Calculated properties

crystal	symmetry	system	experiment	method	remark	result
Ba₁₆Co₁₅FeO₄₈	P1	-	-	r2SCAN+U	-	cell volume per atom 13.3 Å³/atom
AgCd₂GaSe₂S₂	Fmm2	neutral cadmium monovacancy, under cadmium-rich conditions	-	r2SCAN+rVV10	-	defect formation energy 3.37 eV
ordered Hf₀.₅Zr₀.₅Tc	Fm-3m	(110) facet	-	r2SCAN+rVV10	-	specific surface energy 2.73 J/m^2
Sc₁₅In₁₆ZrS₄₈	P1	-	-	HSE06+D3	-	cell volume per atom 22.4 Å³/atom
CdPo	F-43m	-	volume = 37.01 Å³/atom (diffraction)	r²SCAN	-	cell volume per atom 38.5 Å³/atom
Mg₂AlCr₃S₈	R-3m	(01-12) facet	-	r²SCAN	on (01−12), C next to Cr, H to S	Ea(CH₄* dissociation, r2SCAN) 1.89 eV; activation barrier Ea for dissociative adsorption of CH₄(g) calculated with the r2SCAN functional 1.627 eV; EFS(CH₄ dissociation, adjacent fragments, r²SCAN) 1.58 eV; transition-state energy ETS for dissociative adsorption of CH₄ (r²SCAN) 1.63 eV
TcP3	Pnma	-	-	r2SCAN+rVV10	-	theoretical band gap 0.51 eV
NaPm3Se4	Pm-3m	-	-	r2SCAN+rVV10	-	cell volume per atom 25.6 Å³/atom
Sc2Zr3N4	R-3m	no spin	-	r²SCAN	-	cell volume per atom 13.1 Å³/atom
K₃AgSn₃Se₈	P4/nbm	-	density = 4.592 g/cm³ (tetragonal, single crystal, calculated from X-ray cell)	r²SCAN	-	density ρ 4.41 g/cm^3; energy above the convex hull of competing phases 1 meV/atom; atomisation energy per atom 3.15 eV atom⁻¹
liberite (Li₂BeSiO₄)	-	-	-	r²SCAN	-	E_f -2.83 eV atom⁻¹
rocksaline MgMoN₂	-	-	-	r2SCAN+rVV10	-	shear elastic modulus 206 GPa; Young's modulus E 493 GPa
BiIn3Se2	I4/mmm	-	-	r2SCAN+rVV10	-	E_f -0.39 eV atom⁻¹
ZnIn₂SiAs₄	I-42m	-	-	r2SCAN+rVV10	-	shear elastic modulus 35 GPa; Young's modulus E 91 GPa
Pb2ZrTiO6	I4mm	-	-	HSE06	-	theoretical smallest direct gap 3.87 eV
Ni₆InTe₂	I-4m2	-	-	r²SCAN	-	compression modulus 121 GPa